Task: estimate the DFT-r2SCAN result for Pd₃PtNi₆ (No. 8) (Cm-type order, 36% pairs of dissimilar atoms).
Answer: net moment 0.63 μB/atom

Task: estimate the HISS result for CoNi4Cu3 (P2/m) (+2% biaxial strain in the (001) plane) (remark: doubtful: the cells may be in different spin or electronic states, so their differences needn't come from the stated change).
Answer: net moment 0.69 μB/atom

Task: estimate the DFT-r2SCAN result for Mn₃ZnC₂ (No. 194) (collinear AFM, moments changing sign from one (112̄0) plane to the next).
Answer: net moment 0.00 μB/atom

Q: What does DFT-PBEsol give for Co₃Ag₂Cu₂ (No. 107)?
A: The net moment is 0.68 μB/atom.

Q: What does LAK give for Mn₃FePt₄ (No. 123) (remark: not the ground state)?
A: The net moment is 2.16 μB/atom.

Q: What does optB86b-vdW+U give for chromium triiodide (No. 221)?
A: The net moment is 1.01 μB/atom.
Measurements on CrI3 (phase not stated) find a saturation moment per atom of 0.775 μB (approximate).

Q: What does DFT-HSE06 give for NaMnPO5 (P-1)?
A: The net moment is 0.00 μB/atom.

Q: What does DFT-r2SCAN give for Ni₇Si (No. 225) (-1.2% uniaxial deformation along [111])?
A: The net moment is 0.44 μB/atom.

Q: What does DFT-r2SCAN give for Mn₃Co₂Ni₇ (No. 47)?
A: The net moment is 1.52 μB/atom.

Task: estimate the DFT-PBEsol result for SnTiH₆ (No. 225).
Answer: net moment 0.24 μB/atom

Task: estimate the BEEF-vdW result for Ru2Cu7Al3 (I-4m2) (+3% biaxial strain in the (001) plane, other dimensions held).
Answer: net moment 0.06 μB/atom

Task: estimate the MGGAC result for Ru₇Ir (No. 123).
Answer: net moment 0.86 μB/atom

Task: estimate the DFT-PBEsol result for EuZnIn (No. 44) (+0.8% equibiaxial strain in (001)).
Answer: net moment 2.33 μB/atom
When unstrained EuZnIn (alloy, Imma) is measured, the saturation moment per atom is 2.333 μB (in a saturating field, 5 K, magnetisation).

Q: What does DFT-PBEsol give for stannite-type CuMn2InSe4 (I-42m)?
A: The net moment is 0.00 μB/atom.

Q: What does DFT-PBEsol give for CrHfPt₆ (No. 123)?
A: The net moment is 0.35 μB/atom.

Task: estimate the LDA+U result for MgVI4 (C2/m) (spins up-up-down).
Answer: net moment 0.17 μB/atom

Task: estimate the DFT-HSE06 result for MoAl₂SbO₈ (No. 65) (remark: not the ground state).
Answer: net moment 0.08 μB/atom

Task: estimate the rVV10 result for FeIr₆Cu (No. 123) (-3.6% uniaxial deformation along [110]).
Answer: net moment 0.36 μB/atom

Task: estimate the BEEF-vdW result for Fe₅Al₄Si (No. 123).
Answer: net moment 0.23 μB/atom

Q: What does DFT-PBEsol give for UCo₅Si₃ (No. 123) (+1.5% equibiaxial strain in (001))?
A: The net moment is 0.62 μB/atom.

Q: What does r²SCAN+rVV10 give for MnTaSe₃ (No. 11) (remark: doubtful: it relaxed to a cell whose proportions differ from the given one's by over 8%)?
A: The net moment is 0.00 μB/atom.

Task: estimate the PBEsol+SOC result for Cs₂LiCrH₆ (No. 164).
Answer: net moment 0.30 μB/atom

Q: What does MS-B86bl give for CaMoF6 (R-3m)?
A: The net moment is 0.25 μB/atom.

Q: What does DFT-r2SCAN give for FeCo4Ga3 (R-3m) (-3% biaxial strain in the (0001) plane)?
A: The net moment is 0.74 μB/atom.

Task: estimate the DFT (LDA) result for FeMn (No. 221) (remark: doubtful: the result may owe much to the strain of another method's geometry).
Answer: net moment 1.58 μB/atom

Task: estimate the EV93 result for Sm₂O₂Se (No. 164).
Answer: net moment 2.00 μB/atom

Q: What does DFT-PBEsol give for Pd₂Ni₁₃ (No. 2) (same cell size and shape as Pd₂Cu₁₃)?
A: The net moment is 0.62 μB/atom.

Task: estimate the WC result for HfMnAu₆ (No. 12) (+3.6% uniaxial deformation along [010]).
Answer: net moment 0.53 μB/atom

Q: What does PBEsol+U give for K₂NaUF₆ (No. 225)?
A: The net moment is 0.29 μB/atom.

Task: estimate the DFT-PBEsol result for MnCo₇ (No. 225) (-0.5% equibiaxial strain in (110)) (remark: doubtful).
Answer: net moment 1.59 μB/atom

Task: estimate the DFT-r2SCAN result for Pt₇Ni₄ (No. 2) ((010)-plane biaxial strain: +2%, cell clamped out of plane).
Answer: net moment 0.56 μB/atom

Q: What does optPBE-vdW give for CoPd4Ni8 (C2/m)?
A: The net moment is 0.63 μB/atom.